{"compound": "ordered W0.5Mo0.5S2", "space_group": "P-6m2", "system": "+2.4% uniaxial strain along [0001]", "method": "HSE06@PBE", "calculated energy band gap [eV]": 1.4, "expt.": "unstrained W0.5Mo0.5S2 (alloy, P63/mmc): band gap 1.4 eV (photoluminescence at ambient conditions)"}
{"compound": "Fe2Ge4O14Pb3", "space_group": "P321", "method": "PBE+U", "unit cell dimension a [angstrom]": 8.629, "lattice parameter c [angstrom]": 4.960}
{"compound": "CsCl-type CoFe", "method": "PBEsol", "D(E) averaged from about 0.2 eV below to about 0.2 eV above EF [states/eV per atom]": 0.704, "average band velocity magnitude at EF [10⁵ m/s]": 3.906, "spin polarisation near the Fermi level [%]": -54.82, "highest spin moment of any atom [Bohr magnetons]": 2.801, "expt.": "ordered moment 2.8 μB (for Fe, ordered alloy, approximate, neutron diffraction and magnetization)"}
{"compound": "B8CrW", "space_group": "C2/m", "method": "PET-OMat-S (machine-learned potential)", "bulk modulus B [GPa]": 263}
{"compound": "Ge2SSe", "system": "sheet", "method": "PBE+SOC", "electron affinity χ [eV]": 3.3}
{"compound": "SnBiSbTe4", "system": "sheet", "method": "HSE06@PBE", "ionization potential (IP) [eV]": 5.1}
{"compound": "In3GaTeSe3", "space_group": "P3m1", "system": "-2% uniaxial strain along [0001]", "method": "PBE+D3(BJ)", "unit cell dimension a [angstrom]": 4.058, "lattice parameter c [angstrom]": 16.40, "density [g/cc]": 5.528, "average nearest-neighbour interatomic distance [angstrom]": 2.651, "shortest center-to-vertex distance in the Ga coordination polyhedron [angstrom]": 2.610, "longest Ga bond length in the first coordination shell [angstrom]": 2.672}
{"compound": "Ba2O6PbZr", "space_group": "P4/mmm", "method": "SevenNet-0 (machine-learned potential)", "V/N [Å³ per atom]": 16}
{"compound": "CSnZr2 MAX phase", "system": "-1.5% biaxial strain in the (0001) plane", "method": "PET-OMat-S (machine-learned potential)", "V/N [Å³ per atom]": 18}
{"compound": "cubic cadmium telluride", "system": "-1.2% uniaxial strain along [110]", "method": "revPBE", "harmonic mean of the directional hole effective masses [m_e]": 0.171, "expt.": "unstrained CdTe (zincblende, F-43m): hole mass 0.66 m_e (77 K)"}
{"compound": "CaF7InMn", "space_group": "C2/c", "method": "r2SCAN", "net magnetic moment μ [μB per atom]": 0.5}
{"compound": "Al4CoCu2Pt", "space_group": "Cmmm", "system": "-1% biaxial strain in the (100) plane", "method": "PBEsol", "D(E) averaged from about 0.2 eV below to about 0.2 eV above EF [states/eV per atom]": 0.386, "spin polarisation near the Fermi level [%]": -17.07, "highest spin moment of any atom [Bohr magnetons]": 0.455, "energy relative to the unstrained structure [meV atom⁻¹]": 0.964, "average in-plane stress (σxx + σyy)/2 (tensile > 0) [GPa]": -0.912}
{"compound": "In3P2Sb", "space_group": "Imm2", "method": "PBEsol", "lowest zone-center optical phonon frequency (negative if imaginary) [1/cm]": 46.72}
{"compound": "ThCdSe3", "space_group": "Cmcm", "method": "r2SCAN", "calculated energy band gap [eV]": 1.4}
{"compound": "LuAP (LuAlO3)", "space_group": "R3m", "method": "PBE", "ΔHf [eV per atom]": -3.2}
{"compound": "cubic perovskite LAO", "system": "+1.5% biaxial strain in the (001) plane, other dimensions held", "method": "GW (G₀W₀@PBE)", "calculated energy band gap [eV]": 4.6, "expt.": "unstrained LaAlO3 (R-3c): band gap 5.6 eV (single crystal, optical measurement)"}
{"compound": "BaCF2O3Zn", "space_group": "P6_3/m", "system": "+3% biaxial strain in the (10-10) plane", "method": "PET-OMat-S (machine-learned potential)", "V/N [Å³ per atom]": 14, "expt.": "unstrained BaCF2O3Zn (P63/m): volume 12.56 Å³/atom (diffraction)"}
{"compound": "orthorhombic magnesium silicon nitride", "space_group": "Pna2_1", "method": "vdW-DF-cx", "ΔHf [eV per atom]": -1.5}
{"compound": "fcc palladium", "method": "PBE", "D(E) averaged from about 0.2 eV below to about 0.2 eV above EF [states/eV per atom]": 2.255, "average band velocity magnitude at EF [10⁵ m/s]": 2.797, "isotropic shear modulus μ (Hill approximation) [GPa]": 44.73, "Young's modulus E in the Hill approximation [GPa]": 123.5, "elastic stiffness coefficient c11 [GPa]": 206.7, "elastic stiffness coefficient c12 [GPa]": 155.8, "expt.": "shear modulus 43.6 GPa (fcc, 298 K, annealed), Young's modulus 117 GPa (99.5% purity), C11 234.1 GPa (0 K, low-temperature limit), C12 173.5 GPa (single crystal)"}
{"compound": "niobium arsenide (NbAs)", "space_group": "I4_1md", "system": "-3% biaxial strain in the (100) plane", "method": "PBE", "V/N [Å³ per atom]": 17, "expt.": "unstrained NbAs (I41md): volume 17.39 Å³/atom (diffraction)"}
{"compound": "ordered In0.5Al0.5P", "space_group": "R3m", "system": "+2% biaxial strain in the (0001) plane, other dimensions held", "method": "r2SCAN", "harmonic mean of the directional hole effective masses [m_e]": 0.320}
{"compound": "rhombohedral BiFeO3", "space_group": "R3c", "system": "+1.2% biaxial strain in the (0001) plane", "method": "MACE-MPA-0 (machine-learned potential)", "energy relative to the unstrained structure [meV atom⁻¹]": 3.339, "average in-plane stress (σxx + σyy)/2 (tensile > 0) [GPa]": 3.344}
{"compound": "Ba6In2NF", "space_group": "Fm-3m", "system": "-2.4% uniaxial strain along [001]", "method": "PBEsol", "D(E) averaged from about 0.2 eV below to about 0.2 eV above EF [states/eV per atom]": 0.890, "energy relative to the unstrained structure [meV atom⁻¹]": 2.155, "applied uniaxial stress (σ > 0 for tension) [GPa]": -0.919}
{"compound": "molybdenum(VI) oxide-II", "method": "LDA", "ΔHf [eV per atom]": -2.3, "expt.": "MoO3 (Pnma): formation enthalpy -756 kJ/mol (298 K)"}